{"compound": "Al2Ba3O6", "space_group": "I4/mmm", "method": "HSE06 hybrid DFT", "computed band gap [eV]": 3.07}
{"compound": "Cu4Ge", "space_group": "P4/nbm", "method": "WC", "computed band gap [eV]": 0.00}
{"compound": "Tl2HSBr", "space_group": "P21/m", "system": "(100) surface, 18.0 Å film", "method": "HSEsol", "computed band gap [eV]": 2.48}
{"compound": "wolframite-type MoO4Zn (001)", "system": "4.9 Å film", "method": "HSE06 hybrid DFT", "computed band gap [eV]": 4.94, "experiment": "MoO4Zn (P2/c): optical gap = 3.17 eV (at an unstated temperature, by optical absorption, on a powder of microcrystals)"}
{"compound": "Ag3F8Zn2", "space_group": "C2/m", "method": "WC", "computed band gap [eV]": 0.00}
{"compound": "Ru3Ga", "space_group": "P63/mmc", "method": "r2SCAN meta-GGA", "computed band gap [eV]": 0.00}
{"compound": "Cl2Co2O4Sr3", "system": "(101)-oriented slab, about 8 Å thick, with Ni for the outermost Co", "method": "HSE06 hybrid DFT", "remark": "doubtful: the run may have ended in a false, metastable or unconverged electronic or spin state", "computed band gap [eV]": 0.00}
{"compound": "PdPtScZr", "system": "(110)-oriented slab, about 9 Å thick", "method": "HSE06 hybrid DFT", "computed band gap [eV]": 0.00}